PET-OMat-S (machine-learned potential) run on monoclinic AsPd2Te(100) slab (P21/c, no. 14), 8.1 Å film finished: surface energy = 0.3 J/m2
BEEF-vdW run on Ge6SiC (P1), neutral C vacancy, 32-atom cell finished: density of states within about 0.4 eV of the Fermi level = 0.186 states/eV per atom
HSE06 hybrid DFT run on Mg2SnSiAs4 (I-4), (100) surface, 9.0 Å film finished: ionization potential = 5.1 eV
HSE06+D3 run on γ-InSe (R3m) finished: electron effective mass = 0.13 m_e [expt.: electron mass = 0.081 m_e (layered, along c, cyclotron resonance)]
DFT (PBEsol) run on rhombohedral CoNiSi3Ta (R3m, no. 160), Au_Co, 1 in 4 (remark: doubtful: the average over energy may be far from the value at the Fermi level itself, and can even change the other way) finished: density of states within about 0.4 eV of the Fermi level = 0.356 states/eV per atom
HISS+SOC run on monoclinic LuNbO4(001) slab (C2/m, no. 12), 13.5 Å film finished: electron affinity = 3.6 eV
HSE06 hybrid DFT run on SrTeO4 (C2/c), (001) surface, 4.1 Å film finished: ionization potential = 6.9 eV
vdW-DF2 run on LiSr3Ru2O9 (P-3), Ba substituting for Sr (site 1 of 2), 1 in 9 (remark: doubtful: it includes the strain energy of another functional's geometry) finished: substitution energy = 0.1 eV
r2SCAN meta-GGA run on Cd3Zn3S2Se4 (Pm), neutral Zn vacancy (site 2 of 3), 24-atom cell, from the pure elements finished: formation energy = 3.8 eV
r2SCAN+rVV10 run on La3CrAlS7 (P63), neutral S interstitial, 24-atom cell (remark: doubtful: the cells may differ in a second way, such as a distortion that only some of them made, so their differences needn't come from the stated change) finished: theoretical gap between filled and empty levels = 0.339 eV
rVV10 run on monoclinic PdSe4Sn (C2/m, no. 12), Sn_Se^{0} (next to 1 Pd and 2 Sn), 36-atom cell, from the pure elements finished: formation energy = 0.6 eV
r2SCAN+rVV10 run on rhombohedral Nb2O11W2 (R-3m, no. 166) (remark: doubtful) finished: hole mass (harmonic mean over directions) = 2.427 m_e
r2SCAN meta-GGA run on rhombohedral LaNiO3, Ru_Ni, 12.5% Ru finished: spin polarisation near the Fermi level = 48.99 %, net spin moment of the cell = 12 μB, largest spin moment on one atom = 1.771 μB
DFT (PBEsol) run on fluorite O2Pu, Cl_O, 1 in 16 finished: lattice constant a = 5.404 Å, mean distance from the doped site to its 4 nearest neighbours = 2.487 Å, change in volume per atom = 5.104 %
r2SCAN meta-GGA run on alpha-NbPd3, Ta_Nb, 1 in 9 finished: substitution energy = -0.2 eV
PBEsol+DMFT run on RuPtAgAl6 (P4mm) finished: theoretical band gap = 0.0 eV
HSE06 hybrid DFT run on trigonal Al3Rh2(10-10) slab (P-3m1, no. 164), 10.8 Å film finished: theoretical band gap = 0.0 eV
BLYP run on D019 WIr3 (P63/mmc) finished: formation energy = -0.3 eV/atom
HSE06+D3(BJ) run on orthorhombic Br6CaTh (Pmma, no. 51) finished: theoretical smallest direct gap = 3.249 eV
r2SCAN+D3(BJ)-ATM run on trigonal Ba5Nb4O15 (P-3m1, no. 164), Sc_Ba (site 3 of 3), 1 in 5 finished: substitution energy = 0.8 eV
DFT (PBEsol) run on Y2HfGa2, (100) film, about 14 Å thick (on the ordered crystal's own axes), with Pb for the outermost Ga finished: work function = 3.5 eV
r2SCAN meta-GGA run on A15 Mo3Al (Pm-3n) finished: density of states within about 0.4 eV of the Fermi level = 0.418 states/eV per atom
MACE-MPA-0 (machine-learned potential) run on wurtzite CdS (P63mc), Ge substituting for Cd, 1 in 18 finished: substitution energy = 1.5 eV
DFT (PBEsol) run on pyrite-type PbO2 (Pa-3), Zn substituting for Pb, 12.5% Zn finished: net spin moment of the cell = 2.074 μB, largest spin moment on one atom = 0.246 μB